Computed values

compound	space group	system	functional	remark	volume [Å³/atom]	experiment
AlCuTi2	No. 123	+1% equibiaxial strain in (001)	GGA-PBEsol	-	14.9	-
AsClO4Y4	No. 10	-	MACE-MPA-0+D3(BJ) (machine-learned potential)	-	17.1	-
gallium(III) nitride (GaN)	No. 194	-	PET-OMat-S (machine-learned potential)	-	11.6	GaN (P63mc): volume 11.52 Å³/atom (diffraction)
Sn2GeC	P-4m2	at 4 GPa	DFT-LDA	-	20.6	-
GeSi5	No. 6	-	MACE-MPA-0 (machine-learned potential)	-	20.9	-
As2Cl2FeNb	No. 187	-	PBE+D3(BJ)	-	17.9	-
KLaRu2O6	I-42m	+0.75% biaxial strain in the (001) plane	MACE-MPA-0 (machine-learned potential)	-	12.6	-
Cd3Se2Te	No. 36	-2% equibiaxial strain in (010)	bond-order (force field)	-	28.9	-
manganese dioxide (MnO2)	No. 141	-	GGA-PBE	not the ground state	10.6	MnO2 (P42/mnm): volume 9.24 Å³/atom (diffraction)
hexagonal Ni2In	P63/mmc	-	GGA-PBE	-	14.1	volume 13.56 Å³/atom (diffraction)
ordered Ge0.75Si0.25O2	No. 65	+2% equibiaxial strain in (001)	rigid-ion Morse (force field)	-	9.4	-
Na4LiF5	I4/mmm	-2% biaxial strain in the (001) plane	r²SCAN	-	11.1	-
trigonal tellurium	No. 154	+0.8% axial strain in the [11-20] direction	PBEsol+D3	-	31.2	unstrained Te (P3221): volume 33.77 Å³/atom (diffraction)
PbGe	F-43m	-0.8% uniaxial strain along [111]	r²SCAN+rVV10	-	31.6	-
ordered Si0.5Ge0.25Sn0.25	No. 6	+4.5% equibiaxial strain in (010)	PET-MAD-S 1.6 (machine-learned potential)	-	25.8	-
LaNbO6RbTi	No. 216	-	SevenNet-0 (machine-learned potential)	-	13.0	-
ordered In0.5Al1.5O3	No. 6	-	GGA-PBEsol	-	14.5	-
PbS2Sn	No. 8	-1.5% equibiaxial strain in (010)	GGA-PBE	-	25.9	-
Cs2LiBiBr6	Fm-3m	-1% uniaxial strain along [111]	GGA-PBEsol	-	33.6	-
NbMoN2	P-3m1	-1% uniaxial strain along [0001]	PET-OMAD-S (machine-learned potential)	-	10.2	-
Sn3S5Se	P3m1	-1.5% biaxial strain in the (0001) plane	DFT-LDA	-	21.7	-
ordered AlAs0.25Sb0.75	No. 65	under 6 GPa pressure	DFT-LDA	-	18.9	-
Bi3Sr4	No. 220	-	vdW-DF-C09	-	36.1	volume 36.81 Å³/atom (diffraction)
C7GeSi6Sn2	No. 156	+0.8% equibiaxial strain in (0001)	GGA-PBE	-	13.2	-